Calculated properties

| formula | symmetry | method | remark | result | measured |
|---|---|---|---|---|---|
| K₂Si₂O₅ | Cc | HSE06 hybrid DFT | - | a-axis length 16.686 Å; lattice constant b 11.310 Å; c-axis lattice parameter 10.040 Å; crystallographic angle β 116.66 degrees | - |
| stibnite Sb2S3 | Pnma | r²SCAN+D4 | - | a-axis length 11.543 Å; lattice constant b 3.840 Å; c-axis lattice parameter 11.248 Å | a = 11.292, b = 3.828, c = 11.205 Å (128 K, diffraction, on the paper's own axes) |
| spinel MnFe₂O₄ | Fd3̄m | HSE06+D3 | D3 may have made this false | a-axis length 8.456 Å | a = 8.511 Å (spinel) |
| argyrodite Ag₈GeS₆ | - | DFT (PBEsol) | it relaxed far from the starting structure | a-axis length 14.923 Å; lattice constant b 7.355 Å; c-axis lattice parameter 10.466 Å | a = 15.149, b = 7.476, c = 10.589 Å (diffraction, on the paper's own axes) |
| K3CdB5O10 | P21/c | B3LYP | it relaxed far from the starting structure | a-axis length 7.833 Å; lattice constant b 19.580 Å; c-axis lattice parameter 8.565 Å; crystallographic angle β 120.15 degrees | - |
| Heusler Ni₂ZrAl | - | DFT (PBE) | - | a-axis length 6.129 Å | a = 6.12 Å |
| rock-salt EuTe | - | RPBE | - | a-axis length 6.658 Å | a = 6.598 Å (rock salt, bulk) |
| TaCl₅ | C2/m | revPBE+D3 | - | a-axis length 18.323 Å; lattice constant b 17.819 Å; c-axis lattice parameter 5.806 Å; crystallographic angle β 90.47 degrees | - |
| vacancy-ordered double perovskite Cs₂TeI₆ | - | r²SCAN+D4 | - | a-axis length 11.795 Å | a = 11.589 Å (10 K, time-of-flight neutron powder diffraction) |
| lillianite Pb₃Bi₂S₆ | - | DFT-LDA | - | a-axis length 4.027 Å; lattice constant b 13.216 Å; c-axis lattice parameter 20.347 Å | a = 4.09, b = 13.58, c = 20.51 Å (diffraction, on the paper's own axes) |
| spinel CdCr2O4 | Fd-3m | r2SCAN meta-GGA | - | a-axis length 8.610 Å | a = 8.567 Å (spinel) |
| rutile GeO₂ | - | r2SCAN meta-GGA | - | a-axis length 4.416 Å; c-axis lattice parameter 2.877 Å | a = 4.395, c = 2.859 Å (rutile) |
| GdAgGe | P6̄2m | PBE+D3 | - | a-axis length 7.109 Å; c-axis lattice parameter 4.214 Å | a = 7.165, c = 4.234 Å (diffraction) |
| millerite (NiS) | R3m | r²SCANh | - | a-axis length 9.773 Å; c-axis lattice parameter 3.161 Å | a = 9.616, c = 3.152 Å (millerite, 298 K, X-ray diffraction) |
| Rb(H₂SeO₃)(HSeO₃) | P2₁2₁2₁ | BEEF-vdW | - | a-axis length 6.130 Å; lattice constant b 6.660 Å; c-axis lattice parameter 18.434 Å | a = 5.919, b = 6.252, c = 17.951 Å (diffraction, on the paper's own axes) |
| GaBr3 | P21/c | r²SCAN0 | - | a-axis length 9.015 Å; lattice constant b 5.794 Å; c-axis lattice parameter 11.242 Å; crystallographic angle β 107.96 degrees | - |
| rhombohedral CuFeO₂ | - | r²SCAN+rVV10 | - | a-axis length 3.015 Å; c-axis lattice parameter 17.075 Å | a = 3.028, c = 17.094 Å (CsCl2I type) |
| Cs₂HgSe₂ | Pbam | PBE+D3 | - | a-axis length 8.258 Å; lattice constant b 10.359 Å; c-axis lattice parameter 4.753 Å | a = 8.185, b = 10.33, c = 4.711 Å (single crystal, 100 K, single-crystal X-ray diffraction, on the paper's own axes) |
| TmZn | Pm3̄m | HSE06 hybrid DFT | - | a-axis length 3.526 Å | a = 3.516 Å (CsCl type, 298 K) |
| half-Heusler TiPtSn | F4̄3m | optB86b-vdW | - | a-axis length 6.188 Å | a = 6.16 Å (diffraction) |
| tetragonal Ru₂Ge₃ | - | PBE0 | - | a-axis length 5.705 Å; c-axis lattice parameter 9.227 Å | a = 5.709 Å (tetragonal Ru2Si3 type, x-ray diffraction) |
| tetragonal SrWO₄ | - | HSE06 hybrid DFT | - | a-axis length 5.448 Å; c-axis lattice parameter 11.979 Å | a = 5.4, c = 11.9 Å (tetragonal) |
| β-SrCN2 | R-3m | MS2 | - | a-axis length 3.971 Å; c-axis lattice parameter 15.097 Å | a = 3.973, c = 15.028 Å (293 K, diffraction) |
| Na2Ti2As2O | I4/mmm | LAK | - | a-axis length 4.101 Å; c-axis lattice parameter 15.182 Å | a = 4.07, c = 15.288 Å |